First-principles data

Crystal  Symmetry  Case  Functional  Remark  Result  experiment
SnSiGe4C6  Cm  -  GFN1-xTB (tight binding)  -  average volume per atom 12 A^3/atom  -
SnSi2C3  Imm2  atomically thin sheet, 1-layer-thick film  rev-vdW-DF2  -  density of states N(E) averaged over approximately E_F ± 0.2 eV 0.209 states/eV per atom  -
lithium copper indium selenide (LiCuIn2Se4)  I-4  Ti incorporated on the In sublattice (Ti_In) (site 1 of 2), 12.5% Ti-doped  DFT (PBEsol)  -  lattice parameter a 5.810 angstrom; c-axis lattice parameter 11.71 angstrom; average bond length at the dopant site (4 nearest neighbors) 2.460 angstrom; change in average atomic volume -0.806 %  -
indium gallium aluminum antimonide (InGa2Al2Sb5)  Imm2  -  PET-OMAD-S+D3(BJ) (machine-learned potential)  -  lowest Γ-point phonon frequency excluding acoustic modes (imaginary reported as negative) 36.89 cm-1  -
indium aluminum nitride (InAl5N6)  Pm  -  TPSS  -  average volume per atom 11 A^3/atom  -
ordered Ta0.5Nb0.5P  Cm  neutral native Ta interstitial (Ta_i), 24-atom host supercell, chemical potentials taken from the elemental phases  DFT (PBE)  doubtful: it includes the strain energy of another functional's geometry  formation energy 6.7 eV  -
HfZrS4  P2/m  sheet, 1 layer  r²SCAN+D3(BJ)-ATM  -  valence band maximum below the vacuum level 6.7 eV  -
(010)-oriented marcasite-type RuSb2 surface  Pnnm  6.7 Å slab  HSEsol  doubtful: the step to a band edge, which was taken from another method's bands, may not hold here  theoretical energy band gap 0.3 eV  bulk RuSb2 (Pnnm): band gap = 0.3 eV (powder, 300 K, thermal activation of conductivity)
ordered Sn0.75Ge0.25Se2  P2/m  atomically thin sheet, number of layers: 2  r²SCAN+D3(BJ)  -  valence band maximum below the vacuum level 6.2 eV  -
ordered SnS0.5Se0.5  Pmn2_1  -  vdW-DF  doubtful: it includes the strain energy of another functional's geometry  E_f -0.5 eV per atom  -
K2BiSbO6  R3  -  PBEsol+D3  -  average volume per atom 16 A^3/atom  -
lead aluminum gallium oxide (Pb2Al3GaO8)  P1  -  SevenNet-l3i5 (machine-learned potential)  -  Hill-averaged shear modulus G_H 34.05 GPa; Young's modulus (Voigt–Reuss–Hill average) 86.43 GPa; ω_max(Γ) of the simulation cell 853.2 cm-1; mixing energy relative to PbGa2O4 and PbAl2O4 in the Ama2 structure 3.687 meV atom⁻¹; Poisson's ratio (Voigt–Reuss–Hill average) 0.269; longitudinal acoustic velocity (polycrystalline average) 4.434 km s⁻¹  -